Computed values

| formula | space group | case | theory | remark | result | experiment |
|---|---|---|---|---|---|---|
| CO2-III | - | under uniaxial strain of -1.2% in the [100] direction | PBEsol+D3 | - | theoretical smallest direct gap 7.093 eV | - |
| HfTe2 | P63/mmc | - | HSE06+D3(BJ) | - | theoretical band gap 0.0 eV | - |
| HgZn4SeTe4 | Cm | at 6 GPa | HSE06 | - | longest distance from Se to its first shell of neighbours 2.449 Å; change in volume -9.489 % | - |
| Pb2FeNbO6 | Fm-3m, #225 | - | TPSS | not the ground state | largest spin moment on one atom 4.034 μB | PbFe0.5Nb0.5O3 (alloy, rhombohedral perovskite, R3): ordered moment 0.8 μB (polycrystal, for Fe, 77 K, neutron diffraction) |
| chalcopyrite CuGaS2 | I-42d, #122 | under uniaxial strain of -1% in the [110] direction | HSE06 | - | lattice constant a 5.332 Å; lattice constant c 10.57 Å; density 4.362 g/cm³; mean distance to the nearest neighbour 2.293 Å; shortest distance from S to its first shell of neighbours 2.286 Å; longest distance from S to its first shell of neighbours 2.319 Å | unstrained CuGaS2 (chalcopyrite, I-42d): density 4.35 g/cm³; unstrained CuGaS2 (tetragonal, I-42d): a = 5.36, c = 10.49 Å |
| CrMn3Ni2 | Amm2 | - | GGA-PBEsol | - | theoretical band gap 0.0 eV | - |
| Cs2KRbMg2Cd2Sb4 | Fmm2, #42 | under uniaxial strain of -1.2% in the [100] direction | GGA-PBEsol | - | volume 34 Å³ per atom | - |
| WMoAuAl5 | Pmm2, #25 | - | PET-MAD-S 1.6 (machine-learned potential) | - | bulk modulus 150 GPa | - |
| PtSiGe | Imma, #74 | - | TM | doubtful: it includes the strain energy of another functional's geometry | energy relative to the P4/nmm order 14.34 meV/atom | - |
| HfWS4 | C2/m, #12 | - | r²SCAN+D3(BJ) | - | volume 20 Å³ per atom | - |
| Zr3TiSb4 | P-3m1 | - | r²SCAN | - | energy of formation -0.7 eV per atom | - |
| Hg4CdSe4Te | Imm2 | - | PET-OMat-S+D3(BJ) (machine-learned potential) | - | energy of formation -0.2 eV per atom | - |
| Ga2CrTeO8 | Cmmm, #65 | - | LDA+SOC | - | theoretical band gap 0.0 eV | - |
| Sr2AgPd3Al4 | P-4m2, #115 | - | HSE06 | doubtful: it includes the strain energy of another functional's geometry | energy of formation -0.7 eV per atom | - |
| Mn2Al | P-62m | - | SCAN+rVV10 | doubtful: it includes the strain energy of another functional's geometry | energy of formation 0.0 eV per atom | - |
| TaPt4Ni4 | I4/mmm, #139 | - | EAM (force field) | - | shear modulus (Hill average) 62.84 GPa; Young's modulus (Hill average) 171.7 GPa; elastic constant C11 317.0 GPa; elastic constant C12 136.0 GPa; elastic constant C13 188.9 GPa; elastic constant C33 264.2 GPa | - |
| CsGaTe2 | Ama2 | - | HLE17 | doubtful | hole mass (harmonic mean over directions) 1.327 m_e | - |
| Zn3CdBi | P2_1/m, #11 | - | GGA-PBEsol | without LO-TO splitting | top optical phonon 168 cm⁻¹ | - |
| CN2OSe2 | P2_12_12_1, #19 | - | sX-LDA | - | theoretical band gap 1.5 eV | - |
| Ta6PdPt | Pm-3, #200 | - | r²SCAN | - | lattice constant a 5.169 Å; density 16.68 g/cm³; mean distance to the nearest neighbour 2.658 Å; shortest distance from Pt to its first shell of neighbours 2.889 Å; longest distance from Pt to its first shell of neighbours 2.889 Å | - |
| SrB2PbS6 | R-3, #148 | - | HSE06 | - | theoretical band gap 1.1 eV | - |
| ZrTi2GeO8 | Cm, #8 | 10 GPa | r²SCAN | - | mean electron mass 1.10 electron masses | - |
| ordered Bi2Se0.5Te2.5 | Imm2, #44 | - | r²SCAN | - | density of states within about 0.2 eV of the Fermi level 0.594 states/eV per atom | - |
| ZnCN2 | P6_3/mmc, #194 | - | GGA-PBEsol | - | lowest optical phonon at the zone centre (negative if imaginary) 34.24 cm⁻¹ | - |
| BaIrO2 | Cmcm, #63 | - | r²SCAN+SOC | - | density of states within about 0.2 eV of the Fermi level 0.403 states/eV per atom | - |
| BaHfNb2O8 | P-3m1, #164 | - | GGA-PBEsol | - | shear modulus (Hill average) 22.71 GPa; Young's modulus (Hill average) 61.19 GPa; elastic constant C11 117.0 GPa; elastic constant C12 71.34 GPa; elastic constant C13 35.27 GPa | - |
| beta-Mn-type Mo3Al2C | - | under uniaxial strain of -1.6% in the [111] direction | GGA-PBEsol | - | volume 13 Å³ per atom | - |
| Ti4WIn3 | P4/mmm, #123 | - | MACE-MPA-0 (machine-learned potential) | - | bulk modulus 114 GPa | - |
| Ta2O5 | C2/m, #12 | - | HSE06+D3(BJ) | - | volume 14 Å³ per atom | Ta2O5 (Pmmm): volume 12.73 Å³/atom (diffraction) |
| zincite (ZnO) | - | -1.2% isotropic strain within the (10-10) plane | Tersoff (force field) | - | energy relative to the unstrained cell 1.939 meV/atom; mean in-plane stress, positive in tension -2.122 GPa | - |
| α-quartz SiO2 | P3_121, #152 | - | r²SCAN | - | volume 13 Å³ per atom | volume 12.62 Å³/atom (diffraction) |
| Pd2NiSi4 | C2/m | +1.6% uniaxial strain along [100], other dimensions held | HSE06 | - | theoretical band gap 0.0 eV | - |